With HSE06 hybrid DFT, we obtain for NaCaAs (F-43m) an average volume per atom of 28 Å³/atom.
With PET-OMat-S (machine-learned potential), we obtain for RbCr5S8 (C2/m) (under biaxial strain of +1% in the (001) plane) an energy relative to the unstrained structure of 1.519 meV atom⁻¹ and a mean in-plane stress σ_∥ (positive = tensile) of 1.253 GPa.
With rVV10, we obtain for C6H6N4O2 (P-1) (at 4 gigapascals) an average volume per atom of 8 Å³/atom. In experiments on C6H6N4O2 (P-1) at ambient pressure, the volume is 9.31 Å³/atom (153 K, diffraction).
With MACE-MPA-0 (machine-learned potential), we obtain for Mn2PtNi9 (P4/mmm) an average volume per atom of 12 Å³/atom.
Calculations on Ba2Rh2Zn (Immm) with mBEEF (remark: doubtful: it includes the strain energy of another functional's geometry) yield a heat of formation of -0.3 eV per atom.
Calculations on Sc5AlGaN7 (R3m) with r2SCAN meta-GGA yield a heat of formation of -1.8 eV per atom.
Calculations on Ca2Si3O8 (C2/m) with HSE06 hybrid DFT yield a calculated band gap of 6.3 eV.
Calculations on Nb3SnO6 (P6322) with GGA-PBEsol yield a heat of formation of -2.3 eV per atom.
Calculations on InGa3N4 (R3m) with GGA-PBEsol yield an electron band mass of 0.09 m₀.
With r2SCAN+D3(BJ), we obtain for C8H10N2O6 (P1) (+2.4% uniaxial strain along [100]) (remark: doubtful) an electron band mass of 4.87 m₀.
With SevenNet-0 (machine-learned potential), we obtain for Ca4V3O10 (I4/mmm) a bulk modulus B_0 of 138 GPa.
Calculations on α-lithium nitride (under biaxial strain of +2% in the (0001) plane) with GGA-PBEsol (remark: without LO-TO splitting) yield a top zone-centre optical mode of 689 cm^-1.